DFT results

When SbSeCl (space group R3m, rhombohedral) is calculated with DD-PBE0, the theoretical direct gap Eg,dir is 1.423 eV.

We ran OFR2 on MgMnPt2 (space group Cmmm) and found that its net spin moment is 1.11 Bohr magnetons per atom.

When 4H-silver (space group P6₃/mmc, hexagonal) (+1% (0001) biaxial strain) is calculated with PBEsol, the volume per atom is 16.9 Å³ per atom. When unstrained Ag (P63/mmc) is measured, the volume is 18.04 Å³/atom (diffraction).

We ran r2SCAN on Cd₇Se₅Te₂ (space group R3m, rhombohedral) and found that its crystallographic density Dx is 5.570 g cm⁻³, its average nearest-neighbor distance ⟨dNN⟩ is 2.678 Å, its a-axis length is 4.424 Å, its c-axis length is 75.84 Å and its mean distance d_avg of the 4 nearest atoms from the Cd site is 2.711 Å.

We ran rSCAN on Ag₃Al₂GaSe₆ (silver aluminum gallium selenide) (space group P31m, trigonal) (remark: doubtful: it includes the strain energy of another functional's geometry) and found that its formation energy from the elements is -0.56 eV atom⁻¹.

We ran PBEsol on CaLa2Zn (space group P4/mmm) (+1.6% biaxial strain in the (100) plane, other dimensions held) (remark: without LO-TO splitting) and found that its highest Γ-point phonon frequency is 136 cm⁻¹.

When MgHg3S2Te2 (space group Pm) (+1.6% biaxial strain in the (001) plane, other dimensions held) is calculated with r2SCAN (remark: doubtful: the gap is so narrow that the bands may be crossed or inverted), the theoretical bandgap is 0.03 eV.

When MnFeGa₂ intermetallic (space group P4/mmm, tetragonal) is calculated with LDA, the DOS near EF (about ±0.4 eV) is 0.811 states/eV per atom, the spin polarization ratio near the Fermi energy is -53.93 % and the maximum local spin moment is 2.296 μB.

When MgGeSb₂ (space group I4̄2d, tetragonal) (pressurized to 1.5 GPa) is calculated with HSE06, the theoretical direct gap Eg,dir is 1.125 eV.

When LaMgNi₂Ga₂ intermetallic (space group P3̄m1, trigonal) (pressurized to 6 GPa) is calculated with r2SCAN, the ΔV/V0 is -5.819 %.

We ran N12-SX on CsC2O2 (space group C2/m) (-2.4% uniaxial strain along [010]) and found that its theoretical bandgap is 4.26 eV.

When CaMnF₆ (calcium manganese fluoride) (space group R3̄m, rhombohedral) is calculated with RS-DDH, the net spin moment is 0.38 Bohr magnetons per atom.

We ran LDA on B3 zinc oxide (+2.4% strain applied along the [001] axis) and found that its frequency of the lowest Γ-point optical mode (negative values denote imaginary frequencies) is 398.6 cm⁻¹.

We ran HSE06 on Ni₃Ge (nickel germanide) (space group P6₃/mmc, hexagonal) and found that its theoretical bandgap is 0.00 eV.

We ran r2SCAN on ordered Ge₁.₅Sn₁.₅C (space group Cm, monoclinic) and found that its mean first-shell distance at the Sn site is 2.246 Å.

When Au3In (space group Pmmn) (-2% uniaxial strain along [001]) is calculated with r2SCAN (remark: doubtful: the k-mesh, or the interpolation on it, may be too coarse), the strain-induced change in total energy is 1.876 meV atom⁻¹ and the σ_uniaxial (tensile > 0) is -1.188 GPa.